Simulation summary

Compound, Symmetry, System, Functional, Remark, Result, measured
NbNi2Cu, P4/mmm, on the lattice of NbIr2Cu, DFT (r2SCAN), -, mean nearest-neighbour distance 2.691 Å; average distance from the Ni site to its 12 nearest neighbors 2.733 Å, -
monoclinic WCaBa2O6, No. 12, uniaxially strained by -1% along [001], DFT (r2SCAN), -, theoretical minimum direct energy gap 3.358 eV, "unstrained WCaBa2O6 (I4/m): band gap = 3.6 eV (powder, diffuse reflectance)"
KAuS2, P4/mbm, -, DFT (r2SCAN), -, min. optical phonon freq. at Γ (imag. as negative) 24.64 cm-1; average κ_L at 300 K 4.224 W/(m K); κ_ph(300 K) perpendicular to the c axis 0.996 W/(m K); lattice thermal conductivity parallel to c (300 K) 10.68 W/(m K); direction-averaged lattice contribution to the thermal conductivity at 300 K with every element isotopically pure 4.270 W/(m K), -
tetragonal Zn4S2SeTe, No. 115, -, PBEsol+D3(BJ), doubtful: it includes the strain energy of another functional's geometry, formation energy from the elements -0.62 eV/atom, -